Calculated properties

Within r2SCAN, MgSbF5 (P21/c) is found to have an average volume per atom of 13.7 A^3/atom.
orthorhombic ZrHf2Si2 (No. 65) was studied in r2SCAN, where its average volume per atom equals 18.2 A^3/atom.
Within r2SCAN, cubic InCu2Ce (No. 225) is found to have an average volume per atom of 19.2 A^3/atom. In the lab, it shows a volume of 19.57 Å³/atom (diffraction).
Within r2SCAN, TlBa2NbO6 (C2/m) is found to have an average volume per atom of 15.0 A^3/atom.
Within r2SCAN, monoclinic V2ZrO6 (No. 8) is found to have an average volume per atom of 11.3 A^3/atom.
monoclinic lanthanum magnesium titanate (No. 14) was studied in HSE06, where its average volume per atom equals 12.2 A^3/atom. In the lab, it shows a volume of 12.10 Å³/atom (diffraction).
Within r2SCAN, tetragonal Zn2SiTe4 (No. 121) is found to have an average volume per atom of 30.5 A^3/atom.
Within HSE06, tetragonal Cd2GeSiP4 (No. 82) is found to have an average volume per atom of 21.9 A^3/atom.